At the PBE level, Sc2InN3 (Immm) (ε = -3.6% along [100], all other strain components zero) shows a directionally averaged hole effective mass (harmonic mean) of 0.562 m_0, a strain energy per atom of 19.75 meV/atom and a σ (uniaxial, tension positive) of -15.23 GPa.
According to PBE, Cs5RbBr6 (P2/m) (-0.8% uniaxial strain along [100]) (remark: doubtful) has a directionally averaged hole effective mass (harmonic mean) of 1.418 m_0.
At the SevenNet-l3i5 (machine-learned potential) level, Co4GeTi (P-6m2) (at a pressure of 5 GPa) shows an average volume per atom of 11 Å3/atom.
At the RPBE level, BaIr2B2 (I4/mmm) (remark: doubtful: it includes the strain energy of another functional's geometry) shows a formation energy per atom of -0.6 eV/atom.
At the PBE level, a sheet of WMo3SSe7 (+1% biaxial strain in its plane) shows a directionally averaged hole effective mass (harmonic mean) of 0.562 m_0, a strain energy per atom of 2.483 meV/atom and an average in-plane stress σ2D (+ tensile, − compressive) of 1.340 N/m.
When TiO2 (P42/mnm) is measured, the volume is 10.41 Å³/atom (diffraction). According to PBE, titania (Cmc2_1) has an average volume per atom of 25 Å3/atom.
Experiment gives unstrained Cs2AgSbCl6 (Fm-3m) a volume of 30.32 Å³/atom (213 K, diffraction). At the r2SCAN level, cesium silver antimony chloride double perovskite (Fm-3m) (-1% isotropic strain within the (110) plane) shows an average volume per atom of 30 Å3/atom.
Experimentally, ZnSnAs2 (I-42d) has a formation enthalpy of -58.6 kJ/mol. At the PBEsol level, zinc tin arsenide (P-4m2) shows a formation energy per atom of -0.1 eV/atom.
At the r2SCAN level, CuZnS2 (P-4m2) (+2% isotropic strain within the (110) plane) shows an average DOS within approximately ±0.2 eV of the Fermi level of 0.638 states/eV per atom and an avg. Fermi velocity vF of 3.260 10⁵ m/s.
According to PBE, tetragonal germania (uniaxial strain ε = -1.6% along [100]) has a directionally averaged hole effective mass (harmonic mean) of 1.469 m_0, a strain energy per atom of 1.387 meV/atom and a σ (uniaxial, tension positive) of -2.792 GPa.
According to PBEsol, alpha-germanium(IV) nitride (-1.5% isotropic strain within the (11-20) plane) has a strain perpendicular to the (11-20) plane of 1.175 %.
According to PBE+D4, BaMgSe2 (R-3m) (at a pressure of 2 GPa) (remark: doubtful; without LO-TO splitting) has a maximum zone-center phonon frequency (no LO-TO splitting) of 334 cm⁻¹.